Simulation summary

OsSb2 (Pnnm), +2% uniaxial strain along [100] by PET-OMat-S (machine-learned potential) (remark: without LO-TO splitting) → highest zone-center phonon 222 cm-1
ordered Cd<sub>0.5</sub>Zn<sub>0.5</sub>Te (P-4m2, tetragonal), -1.6% uniaxial strain along [001] by DFT (PBE) (remark: without LO-TO splitting) → highest zone-center phonon 157 cm-1
Ga5PAs3Sb (R3m), on the lattice of In5PAs3Sb by DFT (PBEsol) (remark: without LO-TO splitting) → highest zone-center phonon 257 cm-1
α-NiS (P6<sub>3</sub>/mmc, hexagonal), +2.4% biaxial strain in the (11-20) plane by DFT-LDA (remark: without LO-TO splitting) → highest zone-center phonon 299 cm-1 [experiment: unstrained NiS (R3m): highest zone-centre phonon 370 cm⁻¹ (Raman)]